According to r²SCAN, Ag₂RbSbS₄ (space group P3₂21, trigonal) has a formation energy of -0.50 eV per atom.

At the BEEF-vdW level, Fe₃Y (space group R3̄m, rhombohedral) shows a formation energy of -0.08 eV per atom.

At the BLYP level, C15 Co₂Zr shows a formation energy of -0.33 eV per atom. In experiments on it, the formation enthalpy is -107 kJ/mol (298 K, direct synthesis calorimetry).

At the r2SCANh level, HgF2 (space group Fm-3m) shows a formation energy of -1.64 eV per atom. Experimentally, it has a formation enthalpy of -418 kJ/mol (298 K).

According to HSE, calcium iodide (space group P3̄m1, trigonal) has a formation energy of -1.81 eV per atom. Experimentally, CaI2 (P-3m1) has a formation enthalpy of -535 kJ/mol (298 K).

At the PBE0 level, tetragonal SrC2 (space group I4/mmm) shows a formation energy of -0.03 eV per atom. Measurements on it find a formation enthalpy of -84.5 kJ/mol (tetragonal, 298 K).

At the BEEF-vdW, with its ensemble's spread level, aluminum bromide (space group P2₁/c, monoclinic) shows a formation energy of -1.14 eV per atom. When AlBr3 (P21/c) is measured, the formation enthalpy is -527.2 kJ/mol (298.15 K, evaluated thermochemical table).

According to revTPSS, L12 Rh₃Ti has a formation energy of -0.64 eV per atom.

According to r2SCAN+rVV10, Gd₂Ba₃P₄S₁₆ (space group Pbcn, orthorhombic) has a formation energy of -1.39 eV per atom.

According to BLYP, Tl₂TeBr₆ (space group P4/mnc, tetragonal) (remark: it relaxed far from the starting structure) has a formation energy of -0.65 eV per atom.

According to r2SCAN+D4, AuGa2 (space group Fm-3m) has a formation energy of -0.22 eV per atom.

According to GGA-PBEsol, neodymium aluminate (space group R3̄c, rhombohedral) has a formation energy of -3.35 eV per atom. Experimentally, it has a formation enthalpy of -1794.1 kJ/mol, or -3.7189 eV/atom (perovskite, 298 K).